Q: What does r²SCAN+rVV10 give for CrTeI (space group P3m1) (remark: the magnetic order is undecided)?
A: The largest atomic moment is 3.20 μB, the magnetisation is 0.39 T and the lead of parallel spins over the best other order is 0.0 meV per magnetic atom.

Task: estimate the r2SCAN result for Co2MnO5(OH) (space group P1) (remark: the magnetic order is undecided).
Answer: largest atomic moment 2.48 μB, magnetisation 0.24 T and lead of parallel spins over the best other order 1 meV per magnetic atom

Task: estimate the r2SCAN result for TaMn2 Laves phase.
Answer: largest atomic moment 2.76 μB, magnetisation 0.00 T, size of the spin polarisation at Fermi level 0.00 % and lead of parallel spins over the best other order -90 meV per magnetic atom

Q: What does r2SCAN give for Au1 Ge1 Mn1 (space group #216)?
A: The largest atomic moment is 4.15 μB, the magnetisation is 0.85 T, the size of the spin polarisation at Fermi level is 35 % and the lead of parallel spins over the best other order is 124.9 meV per magnetic atom.

Task: estimate the r2SCAN result for Mn2AuGa (space group I4/mmm).
Answer: largest atomic moment 4.05 μB, magnetisation 0.00 T, size of the spin polarisation at Fermi level 0.00 % and lead of parallel spins over the best other order -5 meV per magnetic atom

Task: estimate the HSE06 result for F6 Ge1 Pd1 (space group #225).
Answer: largest atomic moment 1.53 μB, magnetisation 0.00 T and lead of parallel spins over the best other order -18 meV per magnetic atom

Q: What does r²SCAN+U give for O6 Os1 Ti2 (space group #14)?
A: The largest atomic moment is 0.75 μB, the magnetisation is 0.00 T and the lead of parallel spins over the best other order is -135.2 meV per magnetic atom.

Task: estimate the r2SCAN result for F1 K3 O8 Ta2 Tc1 (space group #123).
Answer: largest atomic moment 1.14 μB, magnetisation 0.00 T, size of the spin polarisation at Fermi level 0.00 % and lead of parallel spins over the best other order -280 meV per magnetic atom

Q: What does r2SCAN give for Fe10 Mo2 Sm1 (space group #71) (remark: 4f moments left out)?
A: The largest atomic moment is 2.95 μB, the magnetisation is 1.51 T, the size of the spin polarisation at Fermi level is 29 % and the lead of parallel spins over the best other order is 112 meV per magnetic atom.
Experimentally, Fe10 Mo2 Sm1 (I4/mmm) has a saturation magnetisation of 0.97 T.

Q: What does r2SCAN give for MnN (manganese mononitride) (space group #194)?
A: The largest atomic moment is 3.19 μB, the magnetisation is 0.00 T, the size of the spin polarisation at Fermi level is 0.00 % and the lead of parallel spins over the best other order is -41 meV per magnetic atom.
Experiment gives MnN (theta-MnN, tetragonally distorted NaCl type, I4/mmm) an ordered moment of 3.3 μB (for Mn, 300 K, neutron powder diffraction).

Q: What does r2SCAN give for Ba2 Cu1 Ta1 Te5 (space group #6)?
A: The largest atomic moment is 0.49 μB, the magnetisation is 0.00 T and the size of the spin polarisation at Fermi level is 0.00 %.

Task: estimate the r²SCAN+rVV10 result for Ir1 O5 W1 (space group #2) (remark: the magnetic order is undecided).
Answer: largest atomic moment 0.20 μB, magnetisation 0.01 T, size of the spin polarisation at Fermi level 11 % and lead of parallel spins over the best other order 1 meV per magnetic atom

Q: What does r2SCAN give for Co3 Ni1 U4 (space group #115)?
A: The largest atomic moment is 1.25 μB, the magnetisation is 0.48 T and the size of the spin polarisation at Fermi level is 83 %.

Q: What does r2SCAN give for Cr1 Ga3 Ti4 (space group #140)?
A: The largest atomic moment is 2.88 μB, the magnetisation is 0.28 T, the size of the spin polarisation at Fermi level is 52 % and the lead of parallel spins over the best other order is -331 meV per magnetic atom.

Task: estimate the r²SCAN+rVV10 result for Co1 Cu1 Mg1 Ni1 Se4 (space group #194).
Answer: largest atomic moment 2.07 μB, magnetisation 0.00 T, size of the spin polarisation at Fermi level 0.00 % and lead of parallel spins over the best other order -80 meV per magnetic atom

Q: What does r2SCAN give for Co1 Mn2 Zn1 (space group #129)?
A: The largest atomic moment is 3.56 μB, the magnetisation is 0.00 T, the size of the spin polarisation at Fermi level is 0.00 % and the lead of parallel spins over the best other order is -93 meV per magnetic atom.

Task: estimate the r2SCAN result for WFe4 (space group Fmmm) (remark: the magnetic order is undecided).
Answer: largest atomic moment 2.84 μB, magnetisation 0.00 T, size of the spin polarisation at Fermi level 0.00 % and lead of parallel spins over the best other order -2.3 meV per magnetic atom

Q: What does r²SCAN+U+rVV10 give for Bi2 Co1 Cu1 O6 (space group #8)?
A: The largest atomic moment is 2.72 μB and the magnetisation is 0.19 T.

Q: What does r²SCAN+rVV10 give for Re(NH3)2O(OH)2 (space group P1) (remark: the magnetic order is undecided)?
A: The largest atomic moment is 0.90 μB and the magnetisation is 0.00 T.

Task: estimate the r2SCAN result for Fe3Co2Rh3 (space group Cmmm).
Answer: largest atomic moment 3.28 μB, magnetisation 1.79 T, size of the spin polarisation at Fermi level 43 % and lead of parallel spins over the best other order 184 meV per magnetic atom

Task: estimate the r2SCAN result for NaNiF3 (space group Pnma).
Answer: largest atomic moment 1.69 μB, magnetisation 0.00 T and lead of parallel spins over the best other order -63 meV per magnetic atom
Experimentally, NaNiF3 (Pnma) has an ordered moment of 2 μB (orthorhombic, for Ni, 4.2 K). Experimentally, NaNiF3 (phase not stated) has a saturation moment per atom of 0.0118 μB (in a saturating field, 77 K, weak ferromagnetic moment of canted antiferromagnet).

Q: What does r2SCAN give for Cr2 Ga1 N2 V1 (space group #63)?
A: The largest atomic moment is 2.19 μB, the magnetisation is 0.00 T and the size of the spin polarisation at Fermi level is 0.00 %.

Task: estimate the r2SCAN result for O16 Ru7 Sn1 (space group #65).
Answer: largest atomic moment 0.90 μB, magnetisation 0.10 T and size of the spin polarisation at Fermi level 17 %

Task: estimate the r²SCAN+U result for CuCr2O4 (copper(II) chromite) (space group #62).
Answer: largest atomic moment 2.43 μB, magnetisation 0.83 T and lead of parallel spins over the best other order -93 meV per magnetic atom
In the lab, CuCr2O4 (Fddd) shows an ordered moment of 2.61 μB (for Cr, 2 K, neutron powder diffraction). In the lab, CuCr2O4 (spinel) shows a saturation moment per atom of 0.0729 μB.